Formula; Symmetry; Case; Functional; Remark; Heat of formation [eV per atom]; experiment
Au2CuSn3; No. 164; -; DFT-r2SCAN; doubtful: it includes the strain energy of another functional's geometry; -0.10; -
Cu2ScInW4O16; No. 5; -; DFT-PBEsol; -; -2.08; -
ZrPtS2Te2; No. 6; two-dimensional structure, 1 layer; PET-MAD-S 1.6 (machine-learned potential); doubtful: it includes the strain energy of another functional's geometry; -0.85; -
In2Al5AsSb6; No. 8; -; DFT (LDA); doubtful: it includes the strain energy of another functional's geometry; -0.19; -
Pt2Cu3; No. 166; -; DFT-PBEsol; -; -0.05; -
CoAgAs4; R-3m; -; DFT-PBE; -; 0.09; -
ordered Hf0.8Zr0.2N; No. 139; -; DFT-PBEsol; -; -1.98; -
Ge5Si9; No. 5; -; TPSS; doubtful: it includes the strain energy of another functional's geometry; 0.01; -
BiSbSeTe2; R3m; -; MACE-MPA-0+D3(BJ) (machine-learned potential); -; -0.25; -
ScAgGe; P-62m; -; PET-OMat-S (machine-learned potential); -; -0.57; -
FeB-type zirconium monosilicide; -; -; DFT-PBE; -; -0.94; formation enthalpy -37 kcal/mol (FeB type, 298 K)
HfSeS; No. 12; -; PBE+D3(BJ); -; -1.52; -
Al4InGaTe3Se3; -; two-dimensional structure; DFT-r2SCAN; -; -0.61; -
Pb2ZrNbO6; No. 83; -; DFT-PBE; doubtful: it includes the strain energy of another functional's geometry; -2.19; -
vacancy-ordered double perovskite Rb2TiCl6; Fm-3m; -; DFT-PBE; -; -1.87; formation enthalpy -1767 kJ/mol
ordered Sn0.5Si4.5C; No. 143; -; MACE-MPA-0 (machine-learned potential); -; 0.20; -
D024 TiPd3; -; -; PET-OMat-S (machine-learned potential); -; -0.65; formation enthalpy -260 kJ/mol, or -0.674 eV per atom
YSc3Al2N6; Pm; -; DFT-PBE; -; -1.49; -
NbMo2WSe8; Pmm2; -; PBE+D3(BJ); -; -0.69; -
Cu3Mg3P4; P-43m; -; DFT (LDA); doubtful: it includes the strain energy of another functional's geometry; -0.14; -
chalcopyrite LiGaTe2; I-42d; -; PET-MAD-S 1.6 (machine-learned potential); -; -0.76; -
AgTlTe; No. 62; -; DFT-PBEsol; doubtful: it includes the strain energy of another functional's geometry; -0.15; formation enthalpy -63.59 kJ/mol (298 K, EMF)
WMoN; No. 74; -; MACE-MPA-0 (machine-learned potential); -; -0.21; -
cuprous oxide; No. 224; -; DFT-PBEsol; doubtful; -0.35; formation enthalpy -169 kJ/mol, or -0.584 eV/atom (298 K)